DFT results

rutile ZnF2 (P4_2/mnm, tetragonal) was studied in DFT-PBE (remark: without LO-TO splitting), where its ω_max(Γ) equals 484 1/cm. In experiments on ZnF2 (P42/mnm), the highest zone-centre phonon is 522 cm⁻¹ (rutile, single crystal, B2g mode). Within RPBE, CuBSi (P63/mmc) is found to have a computed E_gap of 0.00 eV. Within DFT-PBEsol, rhombohedral Ni3Cu3Sn2 (R3m, rhombohedral) (at 5 GPa) is found to have a computed E_gap of 0.00 eV. orthorhombic InPbI3 (Cmcm, orthorhombic) was studied in PET-MAD-S 1.6 (machine-learned potential), where its B_0 equals 18 GPa. cubic Cs2VPbCl6 (Fm-3m, cubic) was studied in DFT-PBEsol, where its calculated density equals 4.209 g/cm³, its mean distance to the closest neighbouring atom equals 2.736 Å, its a equals 10.52 Å and its avg. 1NN shell distance (Cl site) equals 2.442 Å. Within EAM (force field), D022 MoAl3 (remark: doubtful: it relaxed to a cell whose proportions differ from the given one's by over 8%) is found to have an elastic modulus C44 of 25.68 GPa, a VRH Poisson's ratio of 0.336, an isotropic aggregate V_P of 4.330 km s⁻¹, a polycrystalline shear wave velocity of 2.154 km s⁻¹ and a Debye characteristic temperature from elastic data of 279.8 K. Within DFT-PBEsol, SnGe (Pmma) (+0.8% uniaxial strain along [100]) is found to have a first-shell Sn bond distance (max.) of 2.782 Å and an avg. transverse strain ε_T of -0.205 %. Within DFT (LDA), h-BN (P63/mmc) (+3% uniaxial strain along [1-100]) is found to have a cell volume per atom of 9.0 Å3/atom. When unstrained BN (P63/mmc) is measured, the volume is 9.04 Å³/atom (diffraction). Within DFT (LDA), trigonal Sn5SiGe6 (P3m1, trigonal) (-3% equibiaxial strain in (11-20)) is found to have a mean biaxial stress (tension positive) of -3.994 GPa. 2H-GaAs (-1% equibiaxial strain in (10-10)) was studied in DFT-PBEsol, where its elastic strain energy equals 2.172 meV atom⁻¹ and its mean biaxial stress (tension positive) equals -1.562 GPa. rhombohedral Sc3YAlN5 (R3m, rhombohedral) was studied in RPBE, where its computed min. direct gap equals 1.166 eV. Si2SnGe (P31m) was studied in PBE0 (remark: doubtful: the step to a band edge, which was taken from another method's bands, may not hold here), where its computed min. direct gap equals 1.525 eV. Within revPBE, tetragonal LuYAl2O6 (P4/mmm, tetragonal) is found to have a harmonic mean of the directional hole effective masses of 0.747 m_e. CaSrGe2O6 (P4/mmm) was studied in HSE03, where its computed E_gap equals 1.60 eV. orthorhombic ordered NbAs0.5P0.5 (Imm2, orthorhombic) (+1.5% [001] uniaxial strain, lateral dimensions fixed) was studied in DFT-PBEsol, where its elastic strain energy equals 2.598 meV atom⁻¹ and its uniaxial tensile stress (negative in compression) equals 3.703 GPa. Within DFT-PBE, tetragonal ordered In0.5Ga0.5N (P-4m2, tetragonal) (uniaxial strain ∥ [110]: +3%) is found to have a computed min. direct gap of 0.244 eV. As measured, In0.5Ga0.5N (alloy, wurtzite, P63mc) has a band gap of 1.75 eV (film, 295 K, optical absorption).